With hybrid DFT (HSE06), we obtain for dimolybdenum nitride in R-3m (2 GPa) a V/N of 11.6 A^3/atom. Experiment gives Mo2N (I41/amd) at ambient pressure a volume of 11.76 Å³/atom (diffraction).
With DFT (r2SCAN), we obtain for TaNiAl2 in P4/mmm a V/N of 14.1 A^3/atom.
With HSE06+BSE, we obtain for boron triiodide in P63/m (2 GPa) an electron–hole binding energy of the lowest direct excitonic state of 1.171 eV.
With DFT (PBEsol), we obtain for SnSr2S3Se in Ama2 a formation energy from the elements of -1.40 eV/atom.
Calculations on NaCsTe in P-6m2 with PET-OMAD-S (machine-learned potential) yield a V/N of 41.5 A^3/atom.
With DFT (PBEsol), we obtain for ZrLiNO in Pmmn a V/N of 10.8 A^3/atom.
With PET-OMat-S (machine-learned potential), we obtain for Ga2GeTe in I-42d (+2% (001) biaxial strain) a lowest Γ-point phonon frequency excluding acoustic modes (imaginary reported as negative) of 54.29 cm⁻¹.
Calculations on RuNbVTa in Imma with DFT (PBEsol) yield a V/N of 15.3 A^3/atom.
Calculations on In5As3O3 in Pmm2 with DFT (r2SCAN) yield a formation energy from the elements of -0.77 eV/atom.
Calculations on zirconium nickel tin in P63mc with hybrid DFT (HSE06) yield a V/N of 18.3 A^3/atom. In experiments on ZrNiSn (F-43m), the volume is 18.91 Å³/atom (diffraction).
With PBEsol+DMFT, we obtain for NiFe2Mn in I4/mmm (+2% (001) biaxial strain) a calculated VBM–CBM gap of 0.00 eV.
With PET-MAD-S 1.6 (machine-learned potential), we obtain for MgPb2SSe2 in Cmc21 a Voigt–Reuss–Hill shear modulus of 15.64 GPa, an isotropic Young's modulus in the Voigt–Reuss–Hill (VRH) scheme of 39.60 GPa, a Poisson's ratio ν_H in the Hill approximation of 0.266, an aggregate compressional wave velocity V_P of 2.790 km s⁻¹, a S-wave velocity of the polycrystalline material of 1.575 km s⁻¹ and a Θ_D (elastic) of 172.6 K.